Calculated properties

## rhombohedral Rh5Ge4 (space group R3)
DFT-PBEsol results
density: 10.13 g/cm³
energy above competing phases: 131 meV/atom
states at Fermi level: 0.56 per eV per atom

## hexagonal Hf3Si2N2 (space group P6_3/mmc)
DFT-r2SCAN results
bulk modulus: 200 GPa

## trigonal CsPt3IrTe2S6 (space group P-3m1)
r²SCAN+rVV10 results
energy of formation: -0.58 eV/atom

## NiAs-type MgSe (space group P63/mmc)
DD-RSH-CAM with spin-orbit coupling results
calculated band gap: 3.64 eV
experiment: MgSe (zincblende, F-43m): band gap = 4.0 eV

## rhombohedral Ag2AuF (space group R3m)
DFT-r2SCAN results
net moment: 0.00 μB/atom

## monoclinic Cu2SiS3 (space group Cc)
DFT-r2SCAN results
calculated least direct gap: 1.62 eV
experiment: band gap = 2.56 eV (powder)

## tetragonal Ni11CuIn2AlTe2 (space group I4mm)
DFT-r2SCAN results
remark: the magnetic order is undecided
largest atomic moment: 0.54 μB
magnetisation: 0.00 T
size of the spin polarisation at Fermi level: 0.00 %

## SrCaF4 (space group P4/mmm)
DFT-HSE06 results
calculated least direct gap: 9.09 eV

## DyRuGeSi (space group P21/m)
DFT-r2SCAN results
bulk modulus: 130 GPa

## orthorhombic BeTe (space group Pnnm)
r²SCAN+rVV10 results
calculated least direct gap: 2.50 eV
experiment: BeTe (F-43m): smallest direct gap = 4.2 eV

## monoclinic LiPr2BN2Te2 (space group C2)
r²SCAN+rVV10 results
volume: 22.1 Å³/atom

## orthorhombic LiBaAlAs2(001) (space group Fddd)
DFT-r2SCAN results
surface energy: 0.57 J/m2

## orthorhombic Mg4W3Mo2N10H2 (space group Cmcm)
r²SCAN+rVV10 results
volume: 9.2 Å³/atom

## monoclinic Na2Ge2O5 (space group P2_1/c)
DFT-r2SCAN results
shear modulus: 27 GPa
Young's modulus: 67 GPa

## ScReRu2Si4 (space group P-1)
DFT-r2SCAN results
shear modulus: 109 GPa
Young's modulus: 276 GPa

## Mg3Co4GaSnGe3 (space group P4/nmm)
DFT-r2SCAN results
energy of formation: -0.16 eV/atom

## rhombohedral Zr3B4C(01-15) (space group R-3m)
DFT-r2SCAN results
work function: 3.69 eV

## Ta5B6 (space group Cmmm), (111) surface
DFT-r2SCAN results
surface energy: 3.04 J/m2

## orthorhombic ReRh (space group Pbcm)
DFT-r2SCAN results
mean energy of a set of vacancies: 2.84 eV

## hexagonal Zr2Mo3C5 (space group P-6m2)
DFT (LDA) results
bulk modulus: 326 GPa

## tetragonal CaAu8Al4 (space group I4/mmm)
DFT-r2SCAN results
bulk modulus: 112 GPa

## monoclinic Sr2Si3O8(10-2) (space group P2_1/c)
DFT-r2SCAN results
remark: perhaps lowered by a distortion
surface energy: 0.93 J/m2

## rhombohedral Y2MgTe4 (space group R-3m)
r²SCAN+rVV10 results
energy of formation: -1.43 eV/atom

## cubic Ca6HfO8 (space group Fm-3m)
DFT-r2SCAN results
net moment: 0.00 μB/atom

## orthorhombic LaNi(010) (space group Cmcm), treated as non-magnetic
DFT-r2SCAN results
work function: 2.33 eV

## orthorhombic Ru7IrO16 (space group Immm)
DFT-r2SCAN results
largest atomic moment: 0.70 μB
magnetisation: 0.03 T
size of the spin polarisation at Fermi level: 6 %
lead of parallel spins over the best other order: -19 meV per magnetic atom

## NiHfTi12O28 (space group C2/m)
r²SCAN+U results
density: 4.75 g/cm³
energy above competing phases: 46 meV/atom

## triclinic Gd8AgGa7O24 (space group P-1)
DFT-HSE06 results
calculated band gap: 1.76 eV

## SrPb2SbAs (space group R3m)
rev-vdW-DF2 results
calculated excess of a free layer's least direct gap over its band gap: 0.00 eV
depth of a free layer's highest filled level below the vacuum's: 3.88 eV
step in the vacuum level across a free layer: 0.42 eV
calculated excess of a free layer's band gap over the crystal's: 0.10 eV
net moment of a free layer: 0 μB per nm²

## rhombohedral NaInSe2 (space group R-3m)
DFT-HSE06 results
calculated least direct gap: 2.12 eV

## monoclinic V24Si24SbAs22Te (space group Cm)
DFT-r2SCAN results
energy of formation: -0.44 eV/atom

## LiWIn26P26 (space group Cm), (001) surface
DFT-r2SCAN results
surface energy: 0.75 J/m2